Simulation summary

Q: What does PBEsol give for AlB2N2P (P3m1)?
A: The isotropic shear modulus μ (Hill approximation) is 105.0 GPa, the Young's modulus (Voigt–Reuss–Hill average) is 268.2 GPa, the c11 is 330.1 GPa, the c12 is 142.1 GPa, the c13 is 89.49 GPa and the c33 is 525.0 GPa.

As measured, Ba (Im-3m) has a shear modulus of 5 GPa, a Young's modulus of 12.8 GPa (bcc), a C11 of 12.6 GPa (single crystal), a C12 of 8 GPa (single crystal), a C44 of 9.5 GPa (300 K, inelastic neutron scattering) and a Poisson's ratio of 0.28 (A2, 298 K).
Task: estimate the PET-OMAD-S (machine-learned potential) result for Ba (Im-3m).
Answer: isotropic shear modulus μ (Hill approximation) 5.03 GPa, Young's modulus (Voigt–Reuss–Hill average) 11.92 GPa, c11 12.25 GPa, c12 3.33 GPa, c44 5.45 GPa and isotropic Poisson ratio (VRH) 0.185

Task: estimate the PBEsol result for AlB₂N₃ (I-4m2) ((001) in-plane biaxial strain of -1.6%).
Answer: isotropic shear modulus μ (Hill approximation) 223.6 GPa, Young's modulus (Voigt–Reuss–Hill average) 546.9 GPa, c11 738.5 GPa, c12 45.72 GPa and c13 182.6 GPa

Q: What does PET-MAD-S 1.6 (machine-learned potential) give for Ta₂MoN₃ (P-6m2)?
A: The isotropic shear modulus μ (Hill approximation) is 166.1 GPa, the Young's modulus (Voigt–Reuss–Hill average) is 413.4 GPa, the c11 is 518.4 GPa, the c12 is 166.7 GPa, the c13 is 110.9 GPa and the c33 is 610.5 GPa.

Task: estimate the PET-OMat-S (machine-learned potential) result for TiMo₃ (Cmmm).
Answer: isotropic shear modulus μ (Hill approximation) 73.05 GPa, Young's modulus (Voigt–Reuss–Hill average) 195.8 GPa, isotropic Poisson ratio (VRH) 0.341, speed of sound (longitudinal, polycrystalline) 5.866 km s⁻¹, v_t (polycrystal) 2.884 km s⁻¹ and Debye temperature derived from elastic moduli 383.7 K

Task: estimate the PET-OMat-S (machine-learned potential) result for CoCuAl2 (Fm-3m).
Answer: isotropic shear modulus μ (Hill approximation) 61.29 GPa, Young's modulus (Voigt–Reuss–Hill average) 161.2 GPa, c11 180.0 GPa, c12 127.4 GPa, c44 106.8 GPa and isotropic Poisson ratio (VRH) 0.315

Task: estimate the MACE-MPA-0 (machine-learned potential) result for HfZrN2 (P4/mmm).
Answer: isotropic shear modulus μ (Hill approximation) 124.4 GPa, Young's modulus (Voigt–Reuss–Hill average) 322.9 GPa, c11 418.9 GPa, c12 224.9 GPa, c13 151.0 GPa and c33 507.8 GPa

Task: estimate the PBEsol result for ordered In₀.₂₅Al₀.₇₅As (R3m).
Answer: isotropic shear modulus μ (Hill approximation) 35.42 GPa, Young's modulus (Voigt–Reuss–Hill average) 90.44 GPa, c11 121.2 GPa, c12 43.68 GPa and c13 36.61 GPa